Relaxed structures from a DFT study of B on Nb's site in Nb2O5 (C2/c)

They can include metastable forms and reference structures, such as a clean host or a free molecule. Learned potentials proposed many of the starting structures, and made any amorphous part.

A periodic cell (BNb19O50, charge -2), relaxed in r2SCAN with forces of up to 0.39 eV/Å left:
70
Lattice="6.3972 -7.3394 0.0298 -7.8231 -2.4465 5.3619 -4.9713 -7.3394 -5.4214" pbc="T T T"
O -5.044 -6.742 -4.299
Nb -0.504 -13.517 -4.094
Nb -3.513 -11.105 -4.043
O -1.646 -15.02 -3.402
O -1.764 -10.114 -3.42
O 2.09 -11.797 -2.927
O -4.238 -9.54 -2.892
O -0.637 -12.526 -2.568
O -7.072 -10.073 -2.514
O -0.768 -7.602 -2.52
O -3.244 -11.961 -2.01
O 3.166 -9.384 -1.97
O -3.239 -6.996 -1.831
Nb -1.477 -11.039 -1.367
Nb 2.102 -10.997 -1.386
Nb -7.802 -8.5 -1.417
Nb -4.219 -8.531 -1.369
O -6.029 -7.787 -1.388
Nb -1.527 -6.061 -1.365
O -6.035 -12.694 -1.326
O 0.296 -10.27 -1.336
Nb 2.13 -6.044 -1.296
O 0.354 -5.397 -1.268
Nb -4.305 -13.598 -1.221
O -2.413 -14.306 -0.671
O -8.875 -11.827 -0.73
O -2.456 -9.453 -0.671
O 4.004 -6.95 -0.653
O -2.45 -4.488 -0.664
O -4.97 -15.15 -0.202
O -5.004 -10.059 -0.164
O 1.475 -7.624 -0.167
O -4.955 -5.2 -0.216
O 1.445 -2.75 -0.165
O -7.824 -14.35 0.143
O -7.891 -9.462 0.145
O -1.395 -11.952 0.188
O -1.419 -7.057 0.211
O -1.403 -2.133 0.212
B -11.588 -8.957 0.492
O -10.609 -9.982 0.555
O -3.972 -12.607 0.709
O -3.954 -7.722 0.722
O 2.525 -5.274 0.726
O -3.92 -2.78 0.751
O -6.846 -11.674 1.341
Nb -8.626 -10.974 1.288
Nb -2.117 -8.594 1.341
O -6.745 -6.893 1.331
Nb -4.98 -6.177 1.323
O -0.356 -4.433 1.347
Nb -2.137 -3.701 1.349
Nb -5 -11.043 1.362
O -0.327 -9.314 1.365
Nb 1.466 -8.591 1.38
Nb -8.57 -6.195 1.351
O -3.181 -10.131 1.983
O -3.157 -5.242 2.01
O -9.427 -7.643 2.102
O -5.686 -9.501 2.534
O -5.692 -4.623 2.47
O 0.735 -7.076 2.562
O -2.137 -7.598 2.886
O -8.506 -5.131 2.851
O -4.661 -6.953 3.383
O -4.64 -2.099 3.361
Nb -2.883 -10.993 4.025
O -1.084 -10.23 3.968
Nb -2.858 -6.035 4.021
Nb -5.712 -3.634 4.005

A periodic cell (BNb19O50), relaxed in r2SCAN with forces of up to 0.55 eV/Å left:
70
Lattice="6.3972 -7.3394 0.0298 -7.8231 -2.4465 5.3619 -4.9713 -7.3394 -5.4214" pbc="T T T"
Nb -3.558 -11.031 -4.17
Nb -0.626 -13.524 -4.052
O -5.283 -6.782 -3.748
O -1.788 -10.105 -3.461
O -1.732 -15.024 -3.391
B -3.964 -6.247 -3.398
O 2.259 -12.147 -2.971
O -4.322 -9.504 -2.951
O -0.77 -12.443 -2.562
O -7.136 -10.048 -2.541
O -0.77 -7.612 -2.516
O -3.368 -6.912 -2.185
O -3.268 -11.79 -2.106
O 3.183 -9.477 -2.047
Nb 2.208 -11.059 -1.454
Nb -4.146 -13.272 -1.412
Nb -1.349 -10.885 -1.426
O 0.441 -10.236 -1.433
Nb -7.842 -8.506 -1.401
Nb -4.255 -8.536 -1.428
Nb -1.365 -6.031 -1.414
O -6.009 -12.793 -1.289
O -6.072 -7.825 -1.319
Nb 2.188 -6.063 -1.329
O 0.401 -5.339 -1.245
O -2.478 -9.372 -0.784
O -2.54 -14.31 -0.685
O -8.878 -11.849 -0.733
O 3.957 -6.959 -0.65
O -2.445 -4.517 -0.707
O -4.997 -10.087 -0.255
O -4.956 -5.158 -0.267
O 1.381 -2.704 -0.274
O 1.426 -7.595 -0.17
O -7.806 -14.42 0.133
O -1.44 -11.875 0.082
O -1.49 -7.051 0.133
O -7.904 -9.466 0.158
O -1.419 -2.133 0.161
O -4.003 -12.634 0.644
O -10.482 -10.192 0.623
O -3.971 -7.68 0.637
O -3.952 -2.795 0.617
O 2.447 -5.22 0.687
O -10.912 -8.819 0.753
O -6.785 -11.743 1.301
Nb -8.564 -11.011 1.278
Nb -4.987 -11.021 1.303
O -0.369 -9.304 1.294
Nb -2.155 -8.552 1.311
Nb 1.428 -8.606 1.337
O -6.733 -6.822 1.261
Nb -8.545 -6.121 1.291
Nb -4.967 -6.125 1.297
O -0.382 -4.414 1.344
Nb -2.164 -3.683 1.325
O -3.217 -10.099 1.947
O -3.15 -5.227 1.995
O -9.291 -7.55 2.154
O -5.713 -9.524 2.506
O -5.679 -4.582 2.459
O 0.706 -7.085 2.592
O -8.466 -5.012 2.771
O -2.144 -7.586 2.852
O -4.649 -6.966 3.343
O -4.674 -2.065 3.353
Nb -2.848 -10.966 3.997
O -1.11 -10.138 4.02
Nb -2.862 -6.052 4.044
Nb -5.748 -3.561 3.983

A periodic cell (BNb19O50, charge +2, atomic moments summing to 1.7 μB), relaxed in r2SCAN with forces of up to 0.50 eV/Å left:
70
Lattice="6.3972 -7.3394 0.0298 -7.8231 -2.4465 5.3619 -4.9713 -7.3394 -5.4214" pbc="T T T"
Nb -3.529 -11.01 -4.179
Nb -0.687 -13.492 -4.078
O -5.274 -6.679 -3.68
O -1.753 -10.099 -3.487
O -1.716 -15.02 -3.376
O -4.278 -9.46 -3.004
B -4.344 -6.069 -2.862
O 2.117 -12.032 -2.773
O -0.794 -12.433 -2.582
O -0.846 -7.617 -2.59
O -7.114 -10.06 -2.547
O -3.265 -11.768 -2.128
O -3.492 -6.836 -2.067
O 3.219 -9.419 -2.011
Nb -1.396 -6.004 -1.46
Nb -4.142 -13.238 -1.41
Nb -1.363 -10.907 -1.41
O 0.393 -10.161 -1.353
Nb -4.281 -8.631 -1.398
Nb -7.837 -8.536 -1.409
Nb 2.179 -6.068 -1.365
O -6.007 -12.791 -1.316
Nb 2.187 -10.86 -1.263
O -6.071 -7.85 -1.298
O 0.387 -5.354 -1.313
O -2.483 -9.387 -0.792
O -2.576 -14.368 -0.693
O -8.88 -11.836 -0.729
O 3.989 -6.954 -0.667
O -2.42 -4.495 -0.696
O -5.009 -10.156 -0.283
O -4.954 -5.17 -0.265
O 1.424 -2.673 -0.29
O 1.453 -7.586 -0.173
O -7.802 -14.405 0.117
O -1.481 -11.931 0.072
O -7.932 -9.544 0.145
O -1.481 -7.062 0.084
O -1.389 -2.121 0.187
O -10.833 -8.786 0.472
O -4 -12.663 0.634
O -10.533 -9.969 0.603
O -3.962 -7.746 0.62
O -3.94 -2.785 0.645
O 2.462 -5.216 0.667
Nb -4.954 -6.203 1.233
Nb -8.365 -11.119 1.29
Nb -4.862 -11.013 1.33
O -0.345 -9.32 1.297
Nb -2.102 -8.532 1.273
O -6.746 -6.88 1.257
Nb -8.538 -6.168 1.307
O -0.337 -4.419 1.345
Nb -2.12 -3.713 1.326
O -6.667 -11.84 1.414
Nb 1.416 -8.543 1.371
O -3.158 -10.12 1.929
O -3.175 -5.23 1.977
O -9.429 -7.618 2.061
O -5.761 -4.593 2.273
O -5.7 -9.524 2.468
O 0.701 -7.087 2.599
O -2.137 -7.591 2.835
O -8.491 -5.078 2.793
O -4.662 -6.954 3.328
O -4.66 -2.12 3.33
Nb -5.681 -3.708 3.81
Nb -2.776 -10.953 4.03
O -1.015 -10.191 4.029
Nb -2.853 -6.078 4.006

A periodic cell (BNb19O50, charge +4), relaxed in r2SCAN with forces of up to 0.51 eV/Å left:
70
Lattice="6.3972 -7.3394 0.0298 -7.8231 -2.4465 5.3619 -4.9713 -7.3394 -5.4214" pbc="T T T"
O -2.925 -7.615 -4.544
Nb -3.449 -10.978 -4.176
Nb -0.491 -13.551 -4.089
O -5.201 -6.969 -3.866
O -1.72 -14.986 -3.352
O -1.759 -10.081 -3.446
B -3.974 -7.63 -3.446
O -4.223 -9.027 -3.089
O -0.74 -12.457 -2.599
O -0.791 -7.629 -2.567
O -7.097 -10.018 -2.479
O -3.398 -7.044 -2.163
O -3.29 -11.615 -2.084
O 3.163 -9.503 -2.037
Nb -1.296 -10.879 -1.494
O 0.481 -10.233 -1.466
Nb -7.872 -8.42 -1.4
Nb -1.608 -6.188 -1.436
O 0.211 -5.41 -1.435
Nb -4.186 -13.052 -1.316
O -6.062 -12.742 -1.304
Nb 2.015 -5.998 -1.321
O -6.072 -7.837 -1.238
Nb -4.336 -8.712 -1.134
Nb 2.233 -10.782 -0.872
O -2.563 -14.227 -0.721
O -8.924 -11.838 -0.728
O -2.434 -9.419 -0.717
O -2.516 -4.539 -0.693
O 3.948 -6.971 -0.622
O -5.028 -10.253 -0.268
O -5.001 -5.178 -0.298
O 1.37 -2.671 -0.288
O 1.408 -7.548 -0.145
O -7.785 -14.433 0.135
O -1.424 -11.868 0.077
O -8.02 -9.448 0.159
O -1.498 -7.061 0.152
O -1.473 -2.196 0.176
O -10.739 -8.576 0.279
O -3.978 -7.721 0.599
O 2.418 -5.18 0.624
O -3.985 -12.592 0.661
O -3.996 -2.711 0.782
Nb -8.451 -11.014 1.227
Nb -8.428 -5.964 1.237
O -6.758 -11.822 1.333
Nb -2.093 -8.625 1.343
O -10.92 -7.725 1.256
O -6.74 -6.861 1.297
Nb -4.953 -6.13 1.287
O -0.321 -9.298 1.375
Nb -2.027 -3.689 1.438
Nb -4.998 -11.035 1.492
Nb 1.353 -8.302 1.522
O -0.273 -4.359 1.487
O -3.196 -10.13 1.997
O -9.61 -7.511 1.974
O -3.178 -5.213 1.987
O -5.739 -4.548 2.341
O -5.73 -9.522 2.504
O 0.646 -6.939 2.654
O -2.177 -7.58 2.842
O -8.486 -5.072 2.808
O -4.713 -6.952 3.332
O -4.687 -2.051 3.369
Nb -5.716 -3.628 3.887
O -1.087 -10.179 4.036
Nb -2.899 -6.091 4.018
Nb -2.83 -10.922 4.058

A periodic cell (BNb19O50, charge -1, atomic moments summing to 0.8 μB), relaxed in r2SCAN with forces of up to 0.59 eV/Å left:
70
Lattice="6.3972 -7.3394 0.0298 -7.8231 -2.4465 5.3619 -4.9713 -7.3394 -5.4214" pbc="T T T"
O -5.155 -6.766 -4.25
Nb -0.608 -13.502 -4.067
Nb -3.525 -11.046 -4.074
O -1.68 -15.023 -3.377
O -1.748 -10.122 -3.413
O 2.103 -11.839 -2.932
O -4.234 -9.515 -2.912
O -0.681 -12.503 -2.544
O -7.085 -10.083 -2.503
O -0.737 -7.625 -2.519
O -3.25 -11.909 -2.029
O 3.197 -9.395 -1.98
O -3.233 -6.992 -1.847
Nb 2.164 -11.027 -1.406
Nb -7.808 -8.535 -1.399
Nb -4.219 -8.506 -1.382
O -6.049 -7.798 -1.381
Nb -1.499 -6.076 -1.406
Nb -4.201 -13.423 -1.325
O -6.02 -12.774 -1.288
Nb -1.39 -10.962 -1.344
O 0.354 -10.234 -1.318
Nb 2.128 -6.059 -1.315
O 0.365 -5.385 -1.269
O -2.49 -14.354 -0.668
O -8.878 -11.815 -0.702
O -2.459 -9.442 -0.683
O 3.978 -6.953 -0.654
O -2.429 -4.501 -0.669
O -4.997 -10.073 -0.198
O 1.466 -7.62 -0.166
O -4.95 -5.202 -0.229
O 1.439 -2.697 -0.183
O -5.012 -15.199 -0.106
O -7.852 -14.345 0.159
O -1.403 -11.967 0.155
O -7.914 -9.496 0.168
O -1.415 -7.056 0.203
O -1.393 -2.135 0.225
O -10.693 -9.91 0.554
B -11.732 -8.978 0.571
O -3.951 -12.612 0.688
O -3.956 -7.728 0.71
O 2.496 -5.252 0.731
O -3.912 -2.786 0.744
Nb -8.482 -11.056 1.311
Nb -4.904 -11.01 1.349
Nb -2.102 -8.552 1.335
O -6.742 -6.894 1.309
Nb -4.981 -6.179 1.307
Nb -2.138 -3.709 1.348
O -6.756 -11.745 1.372
O -0.334 -9.328 1.355
Nb 1.455 -8.613 1.363
Nb -8.569 -6.199 1.359
O -0.345 -4.424 1.367
O -3.168 -10.125 1.975
O -3.153 -5.243 2.014
O -9.421 -7.659 2.094
O -5.692 -4.617 2.447
O -5.697 -9.505 2.51
O 0.722 -7.097 2.58
O -2.141 -7.6 2.9
O -8.5 -5.13 2.853
O -4.665 -6.951 3.382
O -4.645 -2.097 3.357
Nb -2.884 -10.99 4.046
O -1.09 -10.234 3.954
Nb -2.882 -6.05 4.033
Nb -5.716 -3.624 3.969

A periodic cell (BNb19O50, charge +1, atomic moments summing to 0.9 μB), relaxed in r2SCAN with forces of up to 0.45 eV/Å left:
70
Lattice="6.3972 -7.3394 0.0298 -7.8231 -2.4465 5.3619 -4.9713 -7.3394 -5.4214" pbc="T T T"
Nb -3.548 -11.019 -4.164
Nb -0.656 -13.504 -4.058
O -5.287 -6.745 -3.728
O -1.769 -10.096 -3.46
O -1.728 -15.02 -3.387
B -4.05 -6.186 -3.254
O -4.313 -9.495 -2.957
O 2.225 -12.109 -2.905
O -0.78 -12.436 -2.568
O -7.135 -10.054 -2.547
O -0.775 -7.619 -2.541
O -3.264 -11.784 -2.119
O -3.398 -6.893 -2.146
O 3.203 -9.451 -2.026
Nb -4.146 -13.266 -1.422
Nb 2.204 -10.995 -1.394
Nb -1.357 -10.892 -1.411
O 0.423 -10.218 -1.393
Nb -4.267 -8.56 -1.414
Nb -7.847 -8.521 -1.404
Nb -1.371 -6.024 -1.442
O -6.011 -12.794 -1.298
O -6.078 -7.839 -1.309
Nb 2.183 -6.059 -1.349
O 0.395 -5.332 -1.291
O -2.483 -9.38 -0.78
O -2.565 -14.344 -0.692
O -8.882 -11.828 -0.719
O 3.969 -6.954 -0.661
O -2.428 -4.51 -0.711
O -5.001 -10.114 -0.262
O -4.947 -5.166 -0.268
O 1.409 -2.651 -0.253
O 1.435 -7.582 -0.177
O -7.811 -14.408 0.124
O -1.466 -11.912 0.078
O -1.482 -7.054 0.107
O -7.936 -9.505 0.156
O -1.4 -2.121 0.18
O -4 -12.649 0.639
O -10.554 -10.052 0.642
O -3.965 -7.708 0.63
O -3.941 -2.791 0.611
O 2.452 -5.209 0.675
O -11.013 -8.812 0.773
Nb -8.444 -11.075 1.292
Nb -4.909 -11.013 1.315
O -0.355 -9.309 1.289
Nb 1.432 -8.587 1.333
Nb -2.125 -8.539 1.294
O -6.738 -6.845 1.261
Nb -4.961 -6.162 1.268
Nb -8.544 -6.144 1.304
O -0.364 -4.413 1.334
Nb -2.15 -3.695 1.321
O -6.726 -11.796 1.37
O -3.184 -10.113 1.934
O -3.162 -5.227 1.988
O -9.361 -7.613 2.079
O -5.708 -4.581 2.382
O -5.698 -9.519 2.488
O 0.703 -7.084 2.583
O -2.144 -7.583 2.844
O -8.485 -5.061 2.791
O -4.655 -6.952 3.335
O -4.67 -2.079 3.334
Nb -5.716 -3.615 3.905
Nb -2.823 -10.958 4.02
O -1.073 -10.16 4.013
Nb -2.861 -6.057 4.026

A periodic cell (BNb19O50, charge +1, atomic moments summing to 0.9 μB), relaxed in r2SCAN with forces of up to 0.74 eV/Å left:
70
Lattice="6.3972 -7.3394 0.0298 -7.8231 -2.4465 5.3619 -4.9713 -7.3394 -5.4214" pbc="T T T"
Nb -3.563 -11.033 -4.165
Nb -0.597 -13.508 -4.043
O -5.161 -6.666 -3.819
O -1.715 -15.005 -3.403
O -1.774 -10.136 -3.428
B -4.082 -6.034 -3.139
O -4.294 -9.472 -2.949
O 2.016 -12.021 -2.706
O -0.861 -7.543 -2.562
O -0.77 -12.452 -2.537
O -7.124 -10.057 -2.525
O -3.285 -11.777 -2.087
O -3.426 -6.811 -2.072
O 3.126 -9.427 -2.034
Nb -1.372 -10.807 -1.521
Nb -4.175 -13.243 -1.394
O 0.358 -10.106 -1.354
Nb -4.317 -8.555 -1.39
Nb -7.844 -8.504 -1.425
O -6.082 -7.757 -1.381
O 0.309 -5.351 -1.378
O -6.023 -12.79 -1.312
Nb -1.468 -6.079 -1.326
Nb 2.112 -6.062 -1.318
Nb 2.138 -10.902 -1.227
O -8.837 -11.897 -0.807
O -2.469 -9.348 -0.798
O -2.569 -14.318 -0.685
O -2.474 -4.5 -0.694
O 3.952 -6.975 -0.638
O 1.363 -2.75 -0.285
O -5.005 -10.066 -0.242
O 1.405 -7.581 -0.158
O -5.03 -5.121 -0.164
O -1.473 -11.827 0.099
O -7.813 -9.437 0.145
O -7.822 -14.424 0.151
O -1.458 -7.044 0.181
O -1.447 -2.153 0.171
O -10.322 -10.292 0.492
O -4.043 -12.647 0.638
O -3.967 -7.691 0.652
O 2.44 -5.228 0.688
O -3.972 -2.782 0.682
Nb -8.472 -5.935 1.148
O -6.833 -11.752 1.245
Nb -8.682 -10.926 1.207
O -10.738 -8.099 1.166
Nb -5.104 -11.059 1.317
O -0.386 -9.301 1.308
Nb -2.216 -8.626 1.344
O -6.812 -6.881 1.265
Nb -5.008 -6.148 1.35
Nb 1.37 -8.546 1.395
O -0.377 -4.433 1.355
Nb -2.153 -3.713 1.357
O -9.672 -7.651 1.885
O -3.206 -10.165 1.959
O -3.154 -5.263 1.975
O -5.717 -9.531 2.513
O -5.694 -4.637 2.487
O 0.684 -7.081 2.602
O -8.594 -5.197 2.806
O -2.152 -7.639 2.861
O -4.673 -2.061 3.346
O -4.669 -7.002 3.356
Nb -2.897 -10.973 4.017
O -1.131 -10.22 3.978
Nb -2.871 -6.087 4.037
Nb -5.742 -3.568 4.021

A periodic cell (BNb19O50, charge -2), relaxed in r2SCAN with forces of up to 0.35 eV/Å left:
70
Lattice="6.3972 -7.3394 0.0298 -7.8231 -2.4465 5.3619 -4.9713 -7.3394 -5.4214" pbc="T T T"
B 2.095 -12.706 -4.243
O 1.243 -13.821 -4.125
Nb -0.668 -13.52 -4.082
Nb -3.522 -11.062 -4.06
O -1.673 -15.061 -3.44
O -1.713 -10.175 -3.422
O 2.169 -11.907 -3.089
O -4.211 -9.517 -2.927
O -7.085 -10.064 -2.594
O -0.713 -12.532 -2.542
O -0.667 -7.651 -2.501
O -3.231 -11.924 -1.998
O 3.175 -9.448 -2.012
O -3.197 -6.988 -1.879
O -6.022 -7.769 -1.464
O -5.997 -12.675 -1.416
Nb -1.439 -11.008 -1.367
Nb 2.172 -11.02 -1.422
O 0.408 -10.311 -1.421
Nb -7.786 -8.537 -1.402
Nb -4.219 -8.48 -1.401
Nb -1.44 -6.116 -1.421
Nb -4.265 -13.507 -1.281
Nb 2.165 -6.055 -1.337
O 0.399 -5.377 -1.304
O -8.771 -11.875 -0.823
O -2.431 -14.348 -0.679
O -2.425 -9.441 -0.72
O 3.991 -6.968 -0.683
O -2.423 -4.513 -0.742
O -4.921 -5.189 -0.273
O -4.959 -10.026 -0.22
O 1.465 -7.617 -0.17
O 1.449 -2.774 -0.199
O -5.082 -14.853 -0.027
O -7.845 -14.33 0.139
O -7.729 -9.49 0.133
O -1.335 -11.942 0.166
O -1.383 -7.046 0.189
O -1.4 -2.135 0.16
O -10.207 -10.281 0.515
O -3.942 -2.824 0.596
O -3.884 -12.548 0.68
O -3.938 -7.691 0.691
O 2.498 -5.269 0.706
O -6.74 -11.76 1.23
Nb -8.608 -11.022 1.277
Nb -4.995 -11.029 1.299
O -0.339 -9.333 1.299
Nb -2.141 -8.569 1.308
Nb 1.439 -8.629 1.341
O -6.714 -6.878 1.285
Nb -8.546 -6.197 1.325
Nb -4.98 -6.097 1.335
O -0.342 -4.436 1.32
Nb -2.119 -3.711 1.283
O -3.104 -5.257 1.944
O -3.154 -10.12 1.99
O -9.377 -7.658 2.067
O -5.68 -9.53 2.506
O -5.61 -4.625 2.518
O 0.75 -7.127 2.573
O -8.474 -5.119 2.828
O -2.082 -7.629 2.867
O -4.618 -6.991 3.337
O -4.612 -2.088 3.333
Nb -2.82 -10.966 3.983
O -1.053 -10.213 4.025
Nb -2.816 -6.057 3.998
Nb -5.665 -3.564 4.109

A periodic cell (BNb47O120, charge -2), relaxed in r2SCAN with forces of up to 0.17 eV/Å left:
168
Lattice="-12.7944 0 -0.0595 -3.5454 7.3394 -10.813 -3.5454 -7.3394 -10.813" pbc="T T T"
O -7.319 0.864 -20.347
O -10.201 -0.37 -19.643
O -12.761 0.272 -19.109
O -15.608 -0.326 -18.732
O -11.753 -2.085 -18.267
O -18.141 0.341 -18.139
Nb -16.39 1.216 -17.68
Nb -9.951 -1.167 -17.595
Nb -6.377 -1.147 -17.615
O -8.175 -0.434 -17.63
Nb -12.795 1.276 -17.568
O -14.558 1.954 -17.545
O -17.38 -2.093 -16.967
O -17.375 2.811 -16.978
O -10.968 0.36 -16.927
O -7.084 2.136 -16.463
O -7.112 -2.718 -16.434
O -13.479 -0.298 -16.398
O -9.946 -2.164 -16.063
O -16.348 0.288 -16.053
O -9.933 2.722 -16.048
O -12.465 -2.821 -15.554
O -6.106 -0.378 -15.511
O -12.458 2.098 -15.539
Nb -17.065 3.61 -14.95
O -8.874 -4.435 -14.895
Nb -10.656 -3.711 -14.888
Nb -7.087 -3.686 -14.9
O -15.292 -2.016 -14.92
Nb -13.503 -1.3 -14.871
Nb -17.052 -1.226 -14.946
O -8.89 0.46 -14.907
Nb -10.7 1.167 -14.881
Nb -7.11 1.178 -14.897
O -15.278 2.906 -14.903
Nb -13.508 3.683 -14.859
O -5.302 -2.795 -14.23
O -11.702 -0.378 -14.232
O -5.296 2.078 -14.226
O -11.636 4.511 -14.245
O -14.219 -4.68 -13.652
O -7.83 -2.163 -13.721
O -14.219 0.252 -13.72
O -7.807 2.732 -13.732
O -14.141 5.152 -13.691
O -17.066 -5.163 -13.396
O -17.071 -0.287 -13.375
O -17.079 4.602 -13.41
O -10.654 -2.739 -13.35
O -10.634 2.14 -13.345
O -13.154 2.778 -12.859
O -6.784 5.257 -12.852
O -6.793 -4.526 -12.846
O -13.209 -2.148 -12.822
O -6.805 0.376 -12.839
Nb -11.363 -6.075 -12.172
Nb -7.798 -6.08 -12.193
O -9.579 -5.338 -12.196
Nb -5.002 -3.58 -12.199
O -15.994 -2.894 -12.217
Nb -11.427 -1.229 -12.172
Nb -7.842 -1.168 -12.19
O -9.622 -0.47 -12.198
Nb -14.198 1.265 -12.202
Nb -4.986 1.26 -12.175
O -15.992 1.982 -12.225
Nb -11.354 3.696 -12.183
Nb -7.794 3.712 -12.188
O -9.568 4.437 -12.2
Nb -4.977 6.151 -12.189
Nb -14.254 -3.73 -12.082
Nb -14.204 6.218 -12.119
O -12.348 5.208 -11.59
O -12.407 -4.559 -11.481
O -6.006 -2.037 -11.528
O -12.417 0.345 -11.52
O -5.997 2.817 -11.522
O -14.936 4.567 -11.089
O -8.506 -2.721 -11.013
O -14.937 -0.275 -11.043
O -8.525 2.166 -11.023
O -8.503 7.079 -11.017
O -15.053 -5.078 -10.84
O -11.303 -7.047 -10.646
O -5.039 -4.526 -10.648
O -11.319 -2.162 -10.64
O -4.98 0.298 -10.628
O -11.352 2.705 -10.642
O -4.961 5.195 -10.632
O -13.789 6.831 -10.27
O -13.893 2.081 -10.161
O -7.475 -5.253 -10.135
O -13.856 -2.773 -10.128
O -7.505 -0.354 -10.136
O -7.496 4.539 -10.145
B -15.701 -5.384 -9.702
O -10.311 5.36 -9.555
Nb -5.682 -6.164 -9.485
O -10.274 -4.43 -9.474
Nb -8.51 -3.717 -9.48
O -3.907 -1.98 -9.463
Nb -5.698 -1.263 -9.477
Nb -14.913 -1.249 -9.506
O -10.302 0.452 -9.474
Nb -12.09 1.188 -9.491
Nb -8.522 1.185 -9.484
O -3.919 2.907 -9.469
Nb -14.927 3.641 -9.526
Nb -5.704 3.644 -9.474
Nb -12.189 6.117 -9.518
Nb -8.579 6.072 -9.485
Nb -12.103 -3.752 -9.449
O -6.706 -2.795 -8.811
O -13.123 -0.35 -8.827
O -6.717 2.091 -8.82
O -13.103 4.498 -8.842
O -12.944 -5.222 -8.728
O -2.826 -4.583 -8.487
O -9.225 -2.156 -8.319
O -2.847 0.281 -8.293
O -9.241 2.725 -8.315
O -2.822 5.19 -8.343
O -5.716 -5.163 -7.95
O -12.059 -2.677 -7.944
O -5.685 -0.272 -7.942
O -12.08 2.156 -7.947
O -5.682 4.605 -7.929
O -14.613 -2.111 -7.464
O -14.61 2.809 -7.47
O -8.211 -4.52 -7.425
O -8.204 0.367 -7.436
Nb -2.799 -3.694 -6.832
Nb -6.397 -3.643 -6.766
O -4.576 -2.959 -6.791
Nb -12.777 -1.185 -6.803
Nb -9.219 -1.184 -6.78
O -11.003 -0.436 -6.766
Nb -6.401 1.267 -6.772
Nb -2.827 1.272 -6.758
O -4.617 1.996 -6.769
Nb -12.807 3.726 -6.814
Nb -9.229 3.717 -6.783
O -11.012 4.435 -6.793
O -13.834 0.357 -6.156
O -7.411 -2.079 -6.121
O -7.426 2.81 -6.125
O -9.94 -2.708 -5.613
O -3.565 -0.277 -5.611
O -9.947 2.182 -5.599
O -12.797 -2.161 -5.258
O -12.8 2.72 -5.282
O -6.393 0.284 -5.239
O -2.539 -2.826 -4.776
O -8.91 -0.355 -4.729
O -2.528 2.088 -4.724
O -5.324 -1.988 -4.093
Nb -7.117 -1.266 -4.066
Nb -3.535 -1.283 -4.093
O -11.729 0.458 -4.101
Nb -13.516 1.191 -4.114
Nb -9.944 1.186 -4.067
O -1.745 -0.366 -3.416
O -8.137 2.093 -3.418
O -4.256 0.27 -2.91
O -7.094 -0.276 -2.534
O -9.606 0.359 -2.043
O -12.449 -0.459 -1.45
O -2.426 0.372 -0.713
